DFT results

When GaAlP2 [P3m1] (+2% biaxial strain in the (0001) plane, other dimensions held) is calculated with PBEsol, the energy relative to the unstrained cell is 10.22 meV/atom and the mean in-plane stress, positive in tension is 3.896 GPa.
When LuZnSn [F-43m] is calculated with PBEsol, the elastic constant C44 is 21.73 GPa, the Poisson's ratio (Hill average) is 0.325, the longitudinal speed of sound in a polycrystal is 3.411 km/s, the transverse speed of sound in a polycrystal is 1.736 km/s and the elastic Debye temperature is 206.2 K.
We ran PBEsol on α-MgH2 [P42/mnm] (+6.75% shear strain between [001] and [100]) and found that its theoretical band gap is 3.28 eV.
As measured, unstrained BP (F-43m) has a volume of 11.68 Å³/atom (diffraction). We ran GFN1-xTB (tight binding) on zinc-blende BP [F-43m] (uniaxially strained by +1.5% along [111]) and found that its volume is 12.1 Å³/atom.
When Ga2AlPSb2 [I-4m2] is calculated with PBEsol, the elastic constant C13 is 43.97 GPa, the elastic constant C33 is 95.09 GPa, the elastic constant C44 is 41.71 GPa, the Poisson's ratio (Hill average) is 0.261, the Vickers hardness (empirical estimate) is 5.168 GPa and the longitudinal speed of sound in a polycrystal is 4.728 km/s.
When BAs (F-43m) at ambient pressure is measured, the volume is 13.63 Å³/atom (diffraction). We ran PBEsol on zinc-blende BAs (under 10 GPa) and found that its volume is 12.7 Å³/atom.
We ran revTPSS on WMoCSi [Pmm2] and found that its density of states within about 0.2 eV of the Fermi level is 0.464 states/eV per atom and its mean Fermi velocity is 3.892 10⁵ m/s.
In experiments on ZnS (P63mc) at ambient pressure, the volume is 19.81 Å³/atom (diffraction). We ran Stillinger-Weber (force field) on wurtzite ZnS [P63mc] (under 8 GPa) and found that its volume is 18.6 Å³/atom.